Simulation summary

[PW91] Ta2TiVO8 [Imm2]: magnetization M = 0.25 μB per atom
[DFT-LDA] Sn2SSe3 [#156], (0001) plane strained biaxially by -2.25%, remaining dimensions unchanged: calculated direct band gap = 0.704 eV
[vdW-DF-cx] BN [P63/mmc], +1% biaxial strain in the (0001) plane (remark: without LO-TO splitting): ω_max(Γ) = 1294 cm-1 [observed: unstrained BN (hexagonal, AA' stacking, P63/mmc): highest zone-centre phonon = 1367 cm⁻¹ (infrared spectroscopy)]
[GGA-PBEsol] BaZrTi2O7 [Imma]: reciprocal of the direction-averaged inverse hole effective mass = 0.689 m_0
[SCAN] Nb3W3C4 [#99], under 2.5 GPa: electronic DOS in a window of about ±0.2 eV centered on the Fermi energy = 0.367 states/eV per atom
[GGA-PBEsol] RbMnSb [#129], (001) plane strained biaxially by +3%, remaining dimensions unchanged: highest spin magnetic moment among all atomic sites = 3.843 μB, average in-plane stress (tensile positive) = 1.575 GPa [observed: unstrained RbMnSb (P4/nmm): ordered moment = 4.22 μB (powder, for Mn, 9.9 K, neutron diffraction)]
[GGA-PBEsol] Si2CGe [#156]: unit-cell parameter a = 3.423 Å, c-axis lattice parameter = 5.957 Å, crystallographic density Dx = 3.869 g cm⁻³, average nearest-neighbor distance ⟨dNN⟩ = 2.037 Å
[MACE-MPA-0 (machine-learned potential)] CdZn2O3 [#156]: shear modulus (VRH average) = 29.39 GPa, isotropic Young's modulus in the Voigt–Reuss–Hill (VRH) scheme = 80.99 GPa, elastic stiffness c11 = 147.9 GPa, elastic stiffness c12 = 86.59 GPa, elastic stiffness c13 = 85.24 GPa, elastic stiffness c33 = 189.0 GPa